Calculated properties

YScTa2O8 [P2], point defect N(O) (next to 1 Ta), 1 in 16; GGA-PBE; net spin magnetic moment per cell 1 Bohr magnetons
PtCoO2 [R-3m], (11-20) face, 8.4 Å film; SevenNet-0 (machine-learned potential); γ_surf 0.55 J/m^2
AgHF2 [R-3m], (11-20) face, 5.5 Å film; HSE06@PBE; calculated Eg (direct) 4.046 eV
YSc2InN4 [I-4m2]; LDA (remark: doubtful: it includes the strain energy of another functional's geometry); formation energy from the elements -1.85 eV atom⁻¹
Hg4TiGeSe8 [C2]; r²SCAN; lattice constant a 8.186 Å; cell parameter along the b axis 11.54 Å; lattice constant c 8.197 Å
CsKAs2F12 [P-1], point defect Si(As), 25% Si; GGA-PBEsol; net spin magnetic moment per cell 1 Bohr magnetons; largest atomic spin magnetic moment 0.159 Bohr magnetons
ordered NiCl1.5Br0.5 [C2/m], ultrathin sheet, 1 layer; LDA; hole effective mass mh* harmonically averaged over directions 0.755 m0; largest atomic spin magnetic moment 1.376 Bohr magnetons
HgCd2S2Se [P3m1], (11-20) face, 8.4 Å film; r²SCAN+D3(BJ); calculated Eg (direct) 1.577 eV
TiS2 [P-3m1]; PBE+D3(BJ); average volume per atom 17.9 Å^3/atom [experiment: volume 19.14 Å³/atom (diffraction)]
InAlPSb [R3m], (11-20) face, 6.4 Å film; r²SCAN; γ_surf 0.68 J/m^2
Ga2O3 [R-3], (11-20) face, 5.1 Å film; RPBE; E_vac − E_CBM 4.77 eV [experiment: Ga2O3 (C2/m): electron affinity 4 eV (approximate)]
YN, thin (001)-oriented layer, about 12 Å thick, with La for the outermost Y; GGA-PBE; vacuum work function 1.83 eV
Zn2SeS [Pmn21], (100) surface, 3.9 Å film; PBE+U; E_vac − E_VBM 6.28 eV
MoB4 [Immm], neutral Mo vacancy, 25-atom cell, Mo-rich; revPBE (remark: doubtful: it includes the strain energy of another functional's geometry); energy of formation 4.63 eV
Si3Ge2C3 [Fmm2], (110) face, 9.5 Å film; HSE06@PBE; calculated bandgap 0.42 eV
hexagonal La2O2S, (10-11) face, 12.4 Å film; PBEsol+D3(BJ) (remark: doubtful: it includes the strain energy of another functional's geometry); γ_surf 0.97 J/m^2
RuCoAl [I4mm]; GGA-PBEsol; transverse sound velocity vt of the polycrystalline aggregate 3.544 km s⁻¹; Debye temperature from elastic constants 509.1 K
c-BP, (110) face, 8.0 Å film; GGA-PBE; E_vac − E_VBM 5.68 eV
Li3InGa [R3m], point defect In(Ga)^×, 35-atom cell; GGA-PBEsol; density of electronic states g(E) within roughly 0.4 eV on either side of the Fermi level 0.192 states/eV per atom
SiO2, thin (10-10)-oriented layer, about 7 Å thick, with Se for the outermost O; GGA-PBE; E_vac − E_VBM 6.08 eV
TaNb2CN2 [Immm]; GGA-PBE; lattice constant a 3.138 Å; cell parameter along the b axis 4.439 Å; lattice constant c 9.457 Å
CdBeSeTe [P3m1]; r²SCAN+rVV10; average volume per atom 25.2 Å^3/atom
ordered CoGe0.5Si0.5 [P2_1], (100) face, 18.1 Å film; GGA-PBE; average nearest-neighbor distance 2.342 Å; film thickness measured between the outermost atomic centers 16.87 Å; min. internuclear distance 2.287 Å
Zn3Si2GeN6 [P31m], Al substituting for Si, 1 in 6; PBE+D3(BJ) (remark: doubtful); net spin magnetic moment per cell 0.056 Bohr magnetons; largest atomic spin magnetic moment 0.011 Bohr magnetons